Simulation summary

Ba2SrCaTe4 (P2/m) was studied in r2SCAN+rVV10, where its elastic constant C11 equals 61.3 GPa, its elastic constant C12 equals 18.6 GPa, its elastic constant C13 equals 25.8 GPa, its elastic constant C22 equals 61.2 GPa, its elastic constant C23 equals 25.9 GPa and its elastic constant C33 equals 55.7 GPa.
When Na6Mg(SO4)4 (P21/c) is measured, the volume is 12.57 Å³/atom (diffraction). vanthoffite (Na6Mg(SO4)4) was studied in DFT-r2SCAN, where its atomic volume equals 12.3 A^3/atom.